| crystal | space group | case | method | remark | result | measured |
|---|---|---|---|---|---|---|
| SrCa3Ge2O8 | Pm | - | rigid-ion Morse (force field) | without LO-TO splitting | highest phonon wavenumber at q = 0 (without LO–TO splitting) 779 cm^-1 | - |
| SrCaAuAg | F-43m | - | HISS | without LO-TO splitting | highest phonon wavenumber at q = 0 (without LO–TO splitting) 163 cm^-1 | - |
| MgVRu2 | P4/mmm | - | r²SCAN | - | room-temperature resistivity 16.7 μΩ-cm | - |
| K2CuIrH6 | P-3m1 | - | HSE | - | V/N 14.2 Å^3/atom | - |
| Sc4InGaN2 | P-6m2 | - | PET-OMat-S (machine-learned potential) | - | K_0 94 GPa | - |
| Co3N | P6_322 | (11-20) plane strained biaxially by -1.5% | AM05 | - | magnetic moment 0.60 Bohr magnetons per atom | - |
| Bi2Sb2SSeTe4 | Cm | +1% [001] uniaxial strain | rVV10 | without LO-TO splitting | highest phonon wavenumber at q = 0 (without LO–TO splitting) 192 cm^-1 | - |
| Zn2Al | Cmmm | in the Ag2Al lattice | GGA-PBEsol | - | lowest q = 0 optical phonon frequency ν_opt (minus sign if imaginary) 42.23 cm^-1 | - |
| SrIn2O4 | P2_1/m | - | GGA-PBEsol | - | static ε_r 13.0 | SrIn2O4 (Pnma): static permittivity = 11.2 (polycrystal, infrared reflectivity) |
| CaCd3O4 | Cmmm | - | MACE-MPA-0 (machine-learned potential) | - | formation enthalpy -1.65 eV atom⁻¹ | - |
| MgYAlPb2 | P3m1 | - | r²SCAN | - | lowest q = 0 optical phonon frequency ν_opt (minus sign if imaginary) 59.04 cm^-1 | - |
| CsBrCl2 | R-3m | - | vdW-DF-cx | - | V/N 32.4 Å^3/atom | - |
| chalcopyrite MgSiN2 | - | +4.5% [110] uniaxial strain | PET-OMat-S (machine-learned potential) | - | V/N 10.9 Å^3/atom | - |
| Sc3Cu2Zn | P4/mmm | +0.5% [110] uniaxial strain | HSE | - | average DOS within approximately ±0.2 eV of the Fermi level 0.508 states/eV per atom; total energy per atom referenced to zero strain 0.198 meV per atom; stress along the uniaxial loading direction (positive for tension) 0.613 GPa | - |
| BeHg3S4 | P-43m | - | GGA-PBEsol | - | K_0 68 GPa | - |
| V3CN2 | Immm | - | r²SCAN | - | formation enthalpy -0.98 eV atom⁻¹ | - |